Simulation summary

Compound & Symmetry & Case & Functional & Remark & Result & experiment \\
\hline
4H-SnS2 & P63mc & - & BLYP+SOC & - & calculated largest eigenvalue gap in the neighborhood of the Fermi level 1.280 eV; calculated gap between the highest occupied and lowest unoccupied levels 1.280 eV & band gap 2.22 eV (4-layer polytype, optical absorption) \\
Ag2HgSnS4 & Pmn21 & Cl substituting for S (site 2 of 3), 1 in 16 & vdW-DF2 & - & calculated gap between the highest occupied and lowest unoccupied levels 0.000 eV & - \\
B20 NiSi & #198 & C substitutional on Si, on 1 of 16 sublattice sites & PET-OMat-S (machine-learned potential) & - & ΔE_sub 3.58 eV & - \\
HfTi6SiC4 & P-6m2 & - & PBEsol & - & density of electronic states g(E) within roughly 0.4 eV on either side of the Fermi level 0.453 states/eV per atom & - \\
α-GeTe & - & Mo substitutional on Ge, on 1 of 16 sublattice sites & r²SCAN & - & total spin moment per cell 4 Bohr magnetons; largest local magnetic moment (spin contribution) 2.992 Bohr magnetons & - \\
Ta2VO6 (010) surface & #12 & film 5.6 angstroms in thickness & r²SCAN & doubtful: two programs disagree under PBEsol & net magnetization 0.33 μ_B/atom & - \\
Ti5WRu4 (110) surface & #123 & film 8.6 angstroms in thickness & r²SCAN & - & density of electronic states g(E) within roughly 0.2 eV on either side of the Fermi level 0.833 states/eV per atom & - \\
Bi2SbTe & R-3m & (11-20) surface, 11.5 Å film & PBEsol & - & surface energy γ 0.34 J m⁻² & - \\
In5P3Sb2 & #5 & - & r²SCAN+D3(BJ) & - & directional harmonic mean hole mass ⟨1/mh*⟩⁻¹ 0.095 m₀ & - \\
Mo5B3 & Fmmm & S substituting for B (10-fold site), 1 in 12 & MACE-MPA-0 (machine-learned potential) & - & ΔE_sub 0.27 eV & - \\
ZnIn2S4 & - & Pb substitutional on In (4-fold site) in a sheet, on 1 of 8 sublattice sites & HSE06 & doubtful & total spin moment per cell 0.492 Bohr magnetons; largest local magnetic moment (spin contribution) 0.074 Bohr magnetons & - \\
cubic CaAuBi (110) surface & - & film 9.7 angstroms in thickness & PET-OMAD-S (machine-learned potential) & - & surface energy γ 0.68 J m⁻² & - \\